First-principles data

| Crystal | Space group | Case | Functional | Remark | Result | expt. |
|---|---|---|---|---|---|---|
| InBr3 | C2/m | two-dimensional crystal, 1 layer | LAK | - | electron affinity 3.83 eV | - |
| GaAlN2 | Cm | - | PET-OMat-S+D3(BJ) (machine-learned potential) | - | energy of formation -1.08 eV/atom | - |
| LaYGeI2 | R3m | sheet, 2 layers | PBE+D3(BJ) | doubtful | electron affinity 4.71 eV | - |
| InGaNSb | P3m1 | (11-20) surface, 3.9 Å film | PBE | - | ionization energy 4.75 eV | - |
| Zr3C2 | R-3c | - | r2SCAN | - | density of states within about 0.4 eV of the Fermi level 0.570 states/eV per atom | - |
| ZnSe | - | (10-10)-cut slab, about 14 Å thick, with S for the outermost Se | HSE06@PBE | - | electron affinity 3.69 eV | - |
| SiGeO4 | C2221 | - | MACE-MPA-0 (machine-learned potential) | - | energy of mixing from SiO2 and GeO2 in the P41212 structure 11.89 meV/atom | - |
| PtZrSi | Pnma | Si(Pt)^×, 24-atom cell, from the pure elements | PBE | - | defect formation energy 2.15 eV | - |
| Si6C5Ge | P1 | Bi(Ge), 1 in 4 | r2SCAN | - | density of states within about 0.4 eV of the Fermi level 0.072 states/eV per atom | - |
| Zr2N | P42/mnm | (001) surface, 4.9 Å film | PBEsol | - | surface energy 2.38 J/m2 | - |
| HfZrPbSiO8 | I-4m2 | - | MACE-MPA-0+D3(BJ) (machine-learned potential) | doubtful: the cell and its end members may not have kept one structure | energy of mixing from Zr2PbSiO8 and Hf2PbSiO8 in the I-4m2 structure 0.537 meV/atom | - |
| YAlSi | Cmcm | (110) surface, 7.4 Å film | PBEsol | - | work function 3.95 eV | - |
| Sn2Pt2Se3S5 | - | sheet | HSE06 | doubtful | electron affinity 4.60 eV | - |
| Al5GaN6 | P31m | Va(N)^× (site 3 of 3), 36-atom cell, from the pure elements | r²SCAN+rVV10 | doubtful: it includes the strain energy of another functional's geometry | defect formation energy 6.08 eV | - |
| Ge3C | C2/m | - | r2SCAN | - | density of states within about 0.4 eV of the Fermi level 0.058 states/eV per atom | - |
| Cd2SeTe | R3m | I(Se), 1 in 7 | PBEsol | - | lattice constant a 4.513 Å; lattice constant c 21.88 Å; mean distance from the doped site to its 4 nearest neighbours 3.045 Å; change in volume per atom 3.245 % | - |
| Si2CGe | P3m1 | - | r2SCAN | - | density of states within about 0.4 eV of the Fermi level 0.183 states/eV per atom | - |
| 6H-CdI2 | P3m1 | Se(I) (site 3 of 6), 4.17% Se | HSE03 | - | computed widest gap near the Fermi level 2.540 eV; computed gap between filled and empty levels 0.000 eV; net spin moment of the cell 1 μB; largest spin moment on one atom 0.327 μB | undoped CdI2 (phase not stated): band gap = 3.48 eV |
| SnSiO4 | Cmmm | (010)-oriented surface, 6.5 Å film | HSE06@PBE | - | electron affinity 5.72 eV | - |
| ZnMgO2 | Cm | - | r2SCAN | - | lattice constant a 21.35 Å; lattice constant b 3.264 Å; lattice constant c 5.613 Å | - |
| wurtzite InP | P63mc | (10-10) surface, 3.6 Å film | PET-OMAD-S (machine-learned potential) | - | surface energy 0.53 J/m2 | InP (F-43m): surface energy = 0.86 J/m² (single crystal, (110) face, indentation bend fracture) |
| ZnCdTe2 | R3m | Va(Cd)^×, 28-atom cell | r2SCAN | doubtful: the moment doesn't fit the electron count, so bands are partly filled on this k-mesh | net spin moment of the cell 0.754 μB; largest spin moment on one atom 0.088 μB | - |
| Bi5SbTe9 | Cm | neutral Te vacancy (site 2 of 6), 30-atom cell | PBE+D3 | - | computed widest gap near the Fermi level 0.310 eV; computed gap between filled and empty levels 0.310 eV | - |
| GeSiN2O | Cm | (010)-oriented surface, 6.0 Å film | HSE03 | - | computed smallest direct gap 2.848 eV | - |
| GaAl2N3 | Cmc21 | - | PBEsol | - | transverse speed of sound in a polycrystal 5.187 km/s; elastic Debye temperature 777.1 K | - |
| zinc blende GaP | F-43m | - | PBE | - | shear modulus (Hill average) 51.06 GPa; Young's modulus (Hill average) 125.4 GPa; elastic constant C11 125.2 GPa; elastic constant C12 52.56 GPa; elastic constant C44 64.14 GPa; highest zone-centre vibration of the computed cell 348.8 cm⁻¹ | shear modulus = 56.5 GPa, Young's modulus = 140 GPa, C11 = 141.2 GPa (cubic ZnS structure), C12 = 62.03 GPa, C44 = 70 GPa |
| TiO2 | - | (110)-cut slab, about 12 Å thick | r2SCAN | - | ionization energy 7.08 eV | - |
| GaS | - | Fe(Ga) in a sheet, 1 in 18 | PBE | doubtful | net spin moment of the cell 4.998 μB | - |
| SnSi3CGe3 | Cm | (010)-oriented surface, 5.7 Å film | PBEsol | doubtful: it includes the strain energy of another functional's geometry | surface energy 0.92 J/m2 | - |
| Mg3Cs3Br5Cl4 | P-1 | - | r2SCAN | - | density 3.716 g/cm³; mean distance to the nearest neighbour 2.794 Å; lattice constant a 7.413 Å; lattice constant b 7.508 Å; lattice constant c 10.20 Å; mean distance from Cl to its 2 nearest neighbours 2.502 Å | - |
| cubic perovskite SnBaO3 | - | Sr(Ba), 1 in 7 | PBEsol | - | lattice constant a 4.116 Å; mean distance from the doped site to its 12 nearest neighbours 2.878 Å; change in volume per atom -0.632 % | - |
| Al2Ga2InAs5 | Imm2 | Va(Ga)^× (site 2 of 2), 30-atom cell | LDA | doubtful: the moment doesn't fit the electron count, so bands are partly filled on this k-mesh | net spin moment of the cell 0.809 μB; largest spin moment on one atom 0.060 μB | - |